Simulation summary

Co4 P4 S3 Se1 (No. 146), -1.2% biaxial strain in the (10-10) plane | HSE06 | theoretical direct band gap: 2.297 eV
In1 N2 Sc1 (No. 156), at 4 GPa | DD-RSH-CAM | theoretical direct band gap: 2.690 eV
Bi1 K1 Se2 (No. 160), at 1.5 GPa | r2SCAN | theoretical direct band gap: 1.783 eV [measured: Bi1 K1 Se2 (alloy, Fm-3m) at ambient pressure: band gap 0.84 eV (diffuse reflectance)]
Be1 Cd1 P4 Pb2 (No. 82), on the lattice of BeCdSn2P4 | TASK | theoretical direct band gap: 0.470 eV
Li5GaO4 (pentalithium gallate) (No. 10), on the lattice of Li5InO4 | TPSS | theoretical direct band gap: 3.033 eV
Cs1 La2 Na1 Te4 (No. 10), on the lattice of NaLa2TlTe4 | GW (G0W0 from PBE) | theoretical direct band gap: 2.104 eV
Al1 F6 Rh1 (No. 148) | r2SCAN | theoretical direct band gap: 2.485 eV
LuScSi2O7 (C2) | sX-LDA | theoretical direct band gap: 6.469 eV
Hg3 S4 Zn1 (No. 160) | HSE06 | theoretical direct band gap: 0.801 eV | direction-averaged hole mass m_h (harmonic mean): 0.217 m_e
Al1 Ca1 Ga3 O7 (No. 1) | DD-RSH-CAM | theoretical direct band gap: 6.965 eV
2H-silicon carbide, +1.2% shear strain between [11-20] and [1-100] | PBEsol | theoretical direct band gap: 3.814 eV [measured: unstrained SiC (3C, F-43m): smallest direct gap 6.0 eV (298 K)]
Ag1 In1 O8 Se2 (No. 12) | HSE06 | theoretical direct band gap: 3.106 eV
Ba1 O8 Pd1 V2 (No. 147), -1% biaxial strain in the (11-20) plane | HSE06 | theoretical direct band gap: 3.444 eV
Ba1 Cl1 H1 O1 (No. 186), on the lattice of BaHOBr | HSE06 | theoretical direct band gap: 6.230 eV
Bi1 K3 O9 Ta2 (No. 164) | HSE06 | theoretical direct band gap: 3.284 eV
F6 Hg1 In1 Rb1 (No. 149) | WC | theoretical direct band gap: 3.051 eV
Cd1 Pb2 S5 Sn2 (No. 166), +0.75% biaxial strain in the (0001) plane | r2SCANh | theoretical direct band gap: 0.793 eV | strain energy: 0.799 meV per atom | average in-plane stress (tensile positive): 0.696 GPa
Mg2 O3 Zn1 (No. 9), +1.2% biaxial strain in the (001) plane | DD-r2SCANH | theoretical direct band gap: 5.659 eV
Br6 K3 Lu1 (No. 146) | rSCAN | theoretical direct band gap: 5.218 eV
Cd2 Mg1 S5 Zn2 (No. 44), -1% biaxial strain in the (001) plane | HSEsol | theoretical direct band gap: 2.705 eV | strain energy: 0.939 meV per atom | average in-plane stress (tensile positive): -0.696 GPa
zinc-blende beryllium sulfide (No. 216), -2% uniaxial strain along [001] | LDA (remark: doubtful: the k-points may have missed a band edge, or a crossing of bands) | theoretical direct band gap: 5.421 eV
Ruddlesden-Popper barium orthoplumbate | RS-DDH | theoretical direct band gap: 3.551 eV
Ag2NaAsSe4 (I-4), on the lattice of Ag2CuAsSe4 | HSE06 | theoretical direct band gap: 1.403 eV
Ga2 Li2 S3 Se1 (No. 5), +4.5% shear strain between [001] and [010] | DD-r2SCANH | theoretical direct band gap: 4.643 eV
LiO (P42/mnm), at 6 GPa | HSE06 | theoretical direct band gap: 5.841 eV [measured: LiO (P63/mmc) at ambient pressure: optical gap 3.0 eV (powder, 295 K, UV/Vis diffuse reflectance)]
CrSi2 (chromium disilicide) (No. 70), +1% biaxial strain in the (001) plane | HSE06 | theoretical direct band gap: 1.086 eV | strain energy: 2.568 meV per atom | average in-plane stress (tensile positive): 3.480 GPa [measured: unstrained CrSi2 (P6222): smallest direct gap 0.67 eV (optical absorption)]
PbCl4 (lead tetrachloride) (No. 15), at 1.5 GPa | HSE06+D3(BJ) | theoretical direct band gap: 2.955 eV
Mg2AgInSe4 (I-42m) | HSE06 | theoretical direct band gap: 2.188 eV | direction-averaged hole mass m_h (harmonic mean): 0.432 m_e | Voigt–Reuss–Hill shear modulus: 16.02 GPa | Hill Young's modulus E_H: 43.28 GPa | single-crystal elastic constant C11: 62.00 GPa | single-crystal elastic constant C12: 42.72 GPa
Ba2AgP (R-3m) | HSE06 | theoretical direct band gap: 1.325 eV
Cu1 S1 Se1 Y1 (No. 156) | HSE03 | theoretical direct band gap: 2.602 eV
CaPbHf2O6 (Imm2) | RS-DDH+SOC | theoretical direct band gap: 4.669 eV
Bi1 Ca2 Li1 O1 (No. 123) | r2SCAN50 | theoretical direct band gap: 3.093 eV